DFT results

| crystal | symmetry | functional | bulk modulus [GPa] | measured |
|---|---|---|---|---|
| Ag2Ba3S4 | C2/m, #12 | r2SCAN+rVV10 | 51 | - |
| AgGeYb | P-62m, #189 | DFT-PBEsol | 80 | - |
| Al2Ge2La | P-3m1, #164 | r2SCAN+rVV10 | 75 | - |
| Dy2RuSi2 | C2/m, #12 | DFT-r2SCAN | 110 | - |
| CaCuIn3 | Pnma | DFT-r2SCAN | 57 | - |
| F16Ge7 | Cc, #9 | DFT-r2SCAN | 17 | - |
| Se3Y4 | Cmmm, #65 | DFT-r2SCAN | 74 | - |
| Mo2O6Sc | P-1, #2 | r2SCAN+U+rVV10 | 223 | - |
| CaHfS3 | Pnma, #62 | r2SCAN+rVV10 | 80 | - |
| beta-Ca2SiO4 | P21/c | DFT-r2SCAN | 109 | bulk modulus = 103 GPa (powder) |
| In9Ni13 | C2/m, #12 | DFT-r2SCAN | 141 | - |
| OSc3Zr | Pm-3m, #221 | DFT-PBEsol | 96 | - |
| β-InSe | P63/mmc, #194 | r2SCAN+rVV10 | 28 | InSe (3-layer polytype, R3m): bulk modulus = 24 GPa (single crystal, single-crystal X-ray diffraction under pressure) |
| CaMoO4 | I41/amd, #141 | r2SCAN+rVV10 | 84 | CaMoO4 (scheelite, I41/a): bulk modulus = 81.5 GPa (298 K, isothermal, K' fixed at 4, high-pressure X-ray diffraction) |
| PtSe2 | R-3m, #166 | DFT-r2SCAN | 30 | - |
| Ag2LiPS4 | I-42m, #121 | DFT-r2SCAN | 47 | - |